Computed values

Rb2IrTe3O12 (C2/m) was studied in HSE06, where its magnitude of the largest Ir magnetic moment within atomic spheres equals 0.50 Bohr magnetons.

Within r2SCAN, Al3GeLa2 (P-6m2, hexagonal) is found to have a dNN(Al–Al) of 2.52 Å, a shortest Al–Ge bond length of 2.52 Å and a shortest La–Al bond length of 3.37 Å.

Rh4Si4Sr3 (Immm, orthorhombic) was studied in r2SCAN, where its Sr 4d PDOS at EF (states/eV/Sr atom) equals 0.22, its Rh 4d PDOS at EF (states/eV/Rh atom) equals 0.29 and its Si 3p PDOS at EF (states/eV/Si atom) equals 0.33.

Rh3IrGa4 (P4/mmm) was studied in r2SCAN, where its average partial charge on rhodium by Bader partitioning equals -0.62 e, its average partial charge on iridium by Bader partitioning equals -1.02 e and its average partial charge on gallium by Bader partitioning equals 0.72 e.

Within r2SCAN, Al7SnSr2 (P-4m2, tetragonal) is found to have an avg. Bader vol. (Sr) of 20.3 Å³, an avg. Bader vol. (Al) of 22.7 Å³ and an avg. Bader vol. (Sn) of 34.1 Å³.

AlIrTa (P-62m, hexagonal) was studied in r2SCAN, where its formation enthalpy equals -0.72 eV/atom.

Within r2SCAN, As3La2Ni4Pt (P-4m2, tetragonal) is found to have a formation enthalpy of -0.83 eV/atom.

Within r2SCAN, CoGeMn (P-62m, hexagonal) is found to have a Mn atomic magnetic moment μ(Mn) of 3.39 Bohr magnetons and a Ge atomic magnetic moment μ(Ge) of -0.09 Bohr magnetons. Experiment gives CoGeMn (hexagonal Ni2In-type, P63/mmc) an ordered moment of 2.4 μB (for Mn, NMR).

SnP3O9 (P312) was studied in r2SCAN, where its formation enthalpy equals -2.14 eV/atom.

Within r2SCAN, CuHfInS3 (P2_1/m, monoclinic) is found to have a calculated smallest valence-to-conduction band separation at the same k-point of 0.87 eV and a calculated Eg^SOC of 0.80 eV.

GeHf6Sb2 (P-62m, hexagonal) was studied in r2SCAN, where its interband imaginary permittivity ε″ at 3 eV equals 8.3 and its interband imaginary permittivity ε″ at 5 eV equals 8.5.

GeV5 (Cmmm, orthorhombic) was studied in r2SCAN, where its total magnetic moment per atom equals 0.00 μ_B/atom.

Within r2SCAN+rVV10, Cs3Pu3SbSe8 (R-3m, rhombohedral) is found to have a density of states at the Fermi level with spin-orbit coupling of 0.76 per eV per atom.

CoLa2O12Sr2W2 (R-3m, rhombohedral) was studied in r2SCAN+U, where its average partial charge on strontium by Bader partitioning equals 1.66 e, its average partial charge on lanthanum by Bader partitioning equals 2.20 e, its average partial charge on cobalt by Bader partitioning equals 1.44 e, its average partial charge on tungsten by Bader partitioning equals 3.16 e and its average partial charge on oxygen by Bader partitioning equals -1.29 e.

Within r2SCAN, MgSc6Zr (P4/mmm, tetragonal) is found to have a total magnetic moment per atom of 0.00 μ_B/atom.

Within r2SCAN, Rb3AuSi4 (Pmmn) is found to have a formation enthalpy of -0.21 eV/atom.